{"formula": "RbFeMo2O8", "sg": "No. 164", "experiment": "RbFeMo2O8 (P-3): ordered moment 3.9 μB (for Fe, 2 K, neutron diffraction)", "xc": "LAK", "site-resolved spin magnetic moment of Fe [Bohr magnetons]": 4.02}
{"formula": "LaPO4", "sg": "P21/c", "case": "on the r2SCAN structure", "experiment": "band gap 8.7 eV", "xc": "LC-ωPBE", "computed direct band gap [eV]": 13.36}